First-principles data

SnHf3O8 in Immm by DFT (PBEsol) => V/N 12.3 A^3/atom
Au3MgZn2 in P-3m1 by SevenNet-l3i5 (machine-learned potential) => V/N 16.9 A^3/atom
ordered Ge0.25Si0.75 in P2/m by PET-OMAD-S (machine-learned potential) => V/N 20.6 A^3/atom
SnSi2 in I4_1/amd by DFT-LDA => V/N 19.1 A^3/atom
HfSnS4 in Imma by DFT (PBEsol) => V/N 22.8 A^3/atom
In in P63/mmc by DFT (PBEsol) => V/N 25.3 A^3/atom; vs observed: In (I4/mmm): volume 26.14 Å³/atom (diffraction)
Hf2GaSi in Pmn2_1 by DFT (PBEsol) => V/N 17.4 A^3/atom
Ni2B in I4/mcm by SevenNet-0 (machine-learned potential) => V/N 8.8 A^3/atom; vs observed: volume 8.82 Å³/atom (diffraction)
SnGeSb2SeTe4 in Cm by DFT (PBE) => V/N 32.8 A^3/atom
Hf2ZrTiTe8 in P2/m by optB88-vdW => V/N 29.9 A^3/atom
KAlTe2 in I4/mcm by DFT (PBEsol) => V/N 31.2 A^3/atom
Sr2ScTaO6 in P4/mmm by DFT (PBEsol) => V/N 13.2 A^3/atom
BaAg2GeSe4 in I222 by r²SCAN+D3(BJ)-ATM => V/N 26.5 A^3/atom; vs observed: volume 26.44 Å³/atom (diffraction)
zinc-blende InSb in F-43m by DFT (PBE) => V/N 36.5 A^3/atom; vs observed: volume 33.98 Å³/atom (diffraction)
tausonite (SrTiO3) by MS2 => V/N 12.0 A^3/atom; vs observed: volume 11.91 Å³/atom (diffraction)
Rb2Sn2O3 in R-3m by MACE-MPA-0+D3(BJ) (machine-learned potential) => V/N 23.8 A^3/atom; vs observed: volume 23.07 Å³/atom (diffraction)